Computed values

With PBEsol, we obtain for MnP-type NiSi (#62) (at 10 GPa) (remark: without LO-TO splitting) an ω_max(Γ) of 434 1/cm. In the lab, NiSi (Pnma) shows a highest zone-centre phonon of 398 cm⁻¹ (film, Raman scattering at room temperature).
With PBEsol, we obtain for Cd2ZnSeTe2 (#156) (-0.75% biaxial strain in the (0001) plane) (remark: without LO-TO splitting) an ω_max(Γ) of 191 1/cm.